{"formula": "Y2C electride", "sg": "R-3m", "xc": "HSE06+D3", "net magnetic moment [μB per atom]": 0.12}
{"formula": "rocksalt EuTe", "xc": "r2SCAN+D3", "net magnetic moment [μB per atom]": 3.50}
{"formula": "Sc5Pb3", "sg": "P63/mcm", "xc": "vdW-DF3-opt2", "net magnetic moment [μB per atom]": 0.00}
{"formula": "cementite (Fe3C)", "sg": "Pnma", "experiment": "saturation moment per atom = 1.2 μB (cementite, 291 K, average per Fe atom at 18 C)", "xc": "vdW-DF2", "net magnetic moment [μB per atom]": 1.45}
{"formula": "L21 Cu2MnIn", "experiment": "saturation moment per atom = 1.01 μB (L2_1 (Heusler), per Mn atom, from saturation magnetisation at 0 K, magnetic measurements)", "xc": "AM05", "net magnetic moment [μB per atom]": 0.92}
{"formula": "Cd1 Ce1 Cs1 Se3", "sg": "Cmcm", "xc": "vdW-DF3-opt2", "net magnetic moment [μB per atom]": 0.17}
{"formula": "Mo", "sg": "Im-3m", "xc": "DFT (r2SCAN)", "net magnetic moment [μB per atom]": 0.00}
{"formula": "beta-NiS", "xc": "OFR2", "net magnetic moment [μB per atom]": 0.00}
{"formula": "NbMn2 Laves phase", "xc": "DFT (PBE)", "remark": "in its own antiferromagnetic order", "net magnetic moment [μB per atom]": 0.00}
{"formula": "B2 TiNi", "sg": "Pm-3m", "xc": "B3LYP", "net magnetic moment [μB per atom]": 1.00}
{"formula": "Bi4 Ce3 Pd3", "sg": "I-43d", "xc": "r2SCAN+rVV10", "net magnetic moment [μB per atom]": 0.08}
{"formula": "L12 FePt3", "sg": "Pm-3m", "experiment": "FePt3 (disordered, Fm-3m): saturation moment per atom = 1 μB (disordered by plastic deformation, 24.9 at.% Fe)", "xc": "hybrid DFT (HSE06)", "net magnetic moment [μB per atom]": 1.35}
{"formula": "rocksalt EuSe", "experiment": "saturation moment per atom = 3.35 μB (powder, saturation magnetization extrapolated to 0 K)", "xc": "hybrid DFT (HSE06)", "net magnetic moment [μB per atom]": 3.50}
{"formula": "Te2 W1", "sg": "Pmn2_1", "xc": "DFT (PBE)", "net magnetic moment [μB per atom]": 0.00}
{"formula": "6H-B Ba3NiSb2O9", "xc": "r2SCAN+D3", "remark": "in its own antiferromagnetic order", "net magnetic moment [μB per atom]": 0.00}
{"formula": "Eu1 Ge1 K1 S4", "sg": "P2_1", "xc": "HSEsol", "net magnetic moment [μB per atom]": 0.86}
{"formula": "delafossite PdCrO2", "xc": "PBE+D3", "remark": "in its own antiferromagnetic order", "net magnetic moment [μB per atom]": 0.00}
{"formula": "Ag1 Cs2 F4", "sg": "Cmce", "experiment": "saturation moment per atom = 0.1143 μB (K2NiF4-type layered perovskite, powder, 5 K, field-magnetization scan)", "xc": "vdW-DF2", "net magnetic moment [μB per atom]": 0.14}
{"formula": "Cu1 Mn1 O2", "sg": "C2/m", "xc": "optB88-vdW", "remark": "in its own antiferromagnetic order", "net magnetic moment [μB per atom]": 0.00}
{"formula": "Ag1 Se2 Tl1", "sg": "P-31m", "xc": "revPBE", "net magnetic moment [μB per atom]": 0.00}
{"formula": "perovskite RbCoF3", "xc": "revTPSS", "remark": "in its own antiferromagnetic order", "net magnetic moment [μB per atom]": 0.00}
{"formula": "LiCa3OsO6", "sg": "R-3c", "xc": "r2SCAN+D4", "remark": "in its own antiferromagnetic order", "net magnetic moment [μB per atom]": 0.00}
{"formula": "ilmenite-type NiTiO3", "experiment": "saturation moment per atom = 0.446 μB (in a saturating field, 1.5 K, pulsed-field magnetisation)", "xc": "vdW-DF2", "remark": "in its own antiferromagnetic order", "net magnetic moment [μB per atom]": 0.00}
{"formula": "MoI2", "sg": "Cmce", "xc": "BEEF-vdW", "net magnetic moment [μB per atom]": 0.00}
{"formula": "shandite-type Co3Sn2S2", "experiment": "saturation moment per atom = 0.1329 μB (shandite, magnetometry)", "xc": "r2SCAN+D3", "net magnetic moment [μB per atom]": 0.14}
{"formula": "A15 Nb3Pb", "sg": "Pm-3n", "xc": "optB86b-vdW", "net magnetic moment [μB per atom]": 0.00}
{"formula": "1T-CrTe2", "experiment": "saturation moment per atom = 0.7 μB (magnetisation)", "xc": "DFT (PBEsol)", "net magnetic moment [μB per atom]": 0.80}
{"formula": "tetragonal Heusler Rh2FeSn", "experiment": "saturation moment per atom = 0.925 μB", "xc": "DFT (PBEsol)", "net magnetic moment [μB per atom]": 0.95}
{"formula": "bcc Fe", "sg": "Im-3m", "experiment": "saturation moment per atom = 2.22 μB (from saturation magnetisation)", "xc": "AM05", "net magnetic moment [μB per atom]": 2.14}
{"formula": "C14 ScOs2", "xc": "vdW-DF-cx", "net magnetic moment [μB per atom]": 0.00}
{"formula": "Ni3 Ta1", "sg": "P2_1/m", "xc": "r2SCAN+rVV10", "net magnetic moment [μB per atom]": 0.00}
{"formula": "Ce1 Co1 In5", "sg": "P4/mmm", "xc": "r2SCAN+D3", "remark": "in its own antiferromagnetic order", "net magnetic moment [μB per atom]": 0.00}